Computed values

At the DFT-r2SCAN level, NiFe2Si in I4/mmm shows a theoretical energy gap of 0.00 eV.
At the DFT-r2SCAN level, BaPd4Au8 in I4/mmm shows a reflectance at 450 nm of 46 %, a reflectance at 550 nm of 50 %, a reflectance at 633 nm of 54 % and a reflectance at 650 nm of 55 %.
At the DFT-r2SCAN level, Ag2Na3KAs2 in Pm shows an energy above hull (E_hull) of 24 meV/atom, a cohesive energy Ec of 2.40 eV/atom and a density ρ of 3.98 g/cm3.
At the r2SCAN+rVV10 level, C13H7F4N in Pc shows an average net Bader charge per C atom of 0.26 e, an average net Bader charge per H atom of 0.09 e, an average net Bader charge per N atom of -1.29 e and an average net Bader charge per F atom of -0.68 e.
At the r2SCAN+SOC level, C17H19ClO in P-1 shows a SOC-induced valence-band spin splitting of 0.00 meV, an α (VB spin splitting) of 0.00 eV Å, a spin-orbit-induced spin splitting in the conduction band of 0.00 meV and a conduction-band spin-splitting constant α of 0.00 eV Å.
According to r2SCAN+rVV10 shifted to the HSE06 gap, ThCe3Na3S8 in R-3m has a direct absorption onset at α = 1 μm⁻¹ of 3.06 eV, a theoretical energy difference ΔE (absorption onset minus band gap) of 0.04 eV, a direct absorption onset at α = 10 μm⁻¹ of 5.30 eV, an absorption coefficient at 589 nm from direct transitions of 0.00 per μm and a photovoltaic efficiency limit of a 0.5 μm film from direct optical transitions of 3.4 %.
At the DFT-r2SCAN level, Rh2NiY in R-3m shows a real dielectric function ε1(633 nm) of -14 and an imaginary part of the relative permittivity at 633 nm of 26.
According to DFT-r2SCAN, ZnFe7 in I4/mmm has a Fe 3d partial density of states at the Fermi level per eV per Fe atom of 0.61 and a Zn 3d partial density of states at the Fermi level per eV per Zn atom of 0.022.
At the r2SCAN+SOC level, hexagonal LaCl3 in P63/m shows a SOC-induced valence-band spin splitting of 0.00 meV, an α (VB spin splitting) of 0.00 eV Å, a spin-orbit-induced spin splitting in the conduction band of 0.00 meV and a conduction-band spin-splitting constant α of 0.00 eV Å.
At the DFT-r2SCAN level, Al7Pd4Sr3 in C2/m shows a bulk modulus of 62 GPa.
At the DFT-r2SCAN level, Al5Mn2Hf in I4/mmm shows a density of states at the Fermi level with spin-orbit coupling of 0.34 per eV per atom and a cohesive energy Ec including the spin-orbit interaction of 4.19 eV/atom.
According to DFT-r2SCAN, Ir5La2P3 in Ibam has a 5d-projected electron count per La site in the occupied bands of 2.3, a normalized first moment of the occupied La 5d projected density of states about EF of -3.17 eV, a 4f-projected electron count per La site in the occupied bands of 0.2, a normalized first moment of the occupied La 4f projected density of states about EF of -2.07 eV, a 5d-projected electron count per Ir site in the occupied bands of 7.9 and a normalized first moment of the occupied Ir 5d projected density of states about EF of -3.21 eV.
According to DFT-HSE06, OsCoCsP2 in I-4m2 has a bandgap calculated with spin–orbit coupling (SOC) of 0.00 eV.
According to DFT-r2SCAN, ZnIr6Mn in P4/mmm has a smallest iridium–iridium separation d_min of 2.68 angstrom, a first-neighbor distance r(Mn–Ir) of 2.68 angstrom and a first-neighbor distance r(Ir–Zn) of 2.71 angstrom.
At the r2SCAN+rVV10 level, IrI3 in C2/m shows a mh* (∥ a) of 1.1 m_e, a mh* (∥ b) of 1.6 m_e and an effective hole mass along the ab-plane normal of 2.1 m_e.
At the r2SCAN+U level, CrHoTeO6 in P-31c shows a bulk modulus of 168 GPa.
At the DFT-r2SCAN level, Ti2Ni2Pd in P4/mbm shows a bulk modulus of 181 GPa.
At the r2SCAN+rVV10 level, BiSrSb in P21/m shows an average volume per atom of 32.6 A^3/atom.
According to DFT-HSE06, Fe3TiV2(PO4)6 in P1 has a theoretical energy gap of 1.18 eV.
At the r2SCAN+U level, NpLiKBr5 in C2/c shows a site-resolved magnetic moment (Np) of 3.78 μB.
At the DFT-r2SCAN level, ZnV in P21/m shows an average volume per atom of 13.8 A^3/atom.
According to DFT-r2SCAN, HfTi2PdN in P4/mmm has a 400–700 nm absorption cross section per volume of a sphere in water in the small-particle limit of 16 μm²/μm³ and a 700–1350 nm absorption cross section per volume of a sphere in water in the small-particle limit of 5.0 μm²/μm³.
At the DFT-HSE06 level, AgRb2PS4 in P-1 shows a theoretical energy gap of 3.45 eV. As measured, it has a band gap of 2.6 eV (298 K, diffuse reflectance).
At the DFT-r2SCAN level, GaCu3Hf2 in Fmmm shows an average net Bader charge per Hf atom of 1.49 e, an average net Bader charge per Cu atom of -0.76 e and an average net Bader charge per Ga atom of -0.71 e.
At the DFT-r2SCAN level, AuPt3Sr4 in Pmm2 shows a density of states at the Fermi level with spin-orbit coupling of 0.29 per eV per atom.
At the DFT-r2SCAN level, Sn2Y6ON in Fm-3m shows an interband ε2 at 3 eV of 13 and an interband ε2 at 5 eV of 7.6.
According to r2SCAN+rVV10, EuCl2·2H2O in C2/c has a 5d-projected electron count per Eu site in the occupied bands of 0.8, an occupied Eu 5d band center relative to the valence band maximum of -6.34 eV, a 4f-projected electron count per Eu site in the occupied bands of 7.0, an occupied Eu 4f band center relative to the valence band maximum of -0.05 eV, a 2p-projected electron count per O site in the occupied bands of 4.9 and an occupied O 2p band center relative to the valence band maximum of -8.53 eV.
At the r2SCAN+rVV10 shifted to the HSE06 gap level, TlIn2GaBr4 in P2/m shows a theoretical energy difference ΔE (absorption onset minus band gap) of 0.17 eV, a direct absorption onset at α = 10 μm⁻¹ of 2.93 eV, an absorption coefficient at 589 nm from direct transitions of 2.8 per μm and a photovoltaic efficiency limit of a 0.5 μm film from direct optical transitions of 22.3 %.
At the DFT-r2SCAN level, PtRh6Co in C2/m shows an elastic constant C44 of 172 GPa, an elastic constant C55 of 119 GPa, an elastic constant C66 of 165 GPa, an elastic constant C15 of -38.1 GPa, an elastic constant C25 of -8.7 GPa and an elastic constant C35 of 35.0 GPa.
According to DFT-r2SCAN, InCo2Ti2 in Cmmm has a ΔEf of -0.24 eV/atom.
At the DFT-r2SCAN level, Sr2PdCu3Sn4 in P-4m2 shows a density of states at the Fermi level with spin-orbit coupling of 0.42 per eV per atom.
At the DFT-r2SCAN level, Co3Zr2Si5 in Ibam shows a magnetization M of 0.00 Bohr magnetons per atom.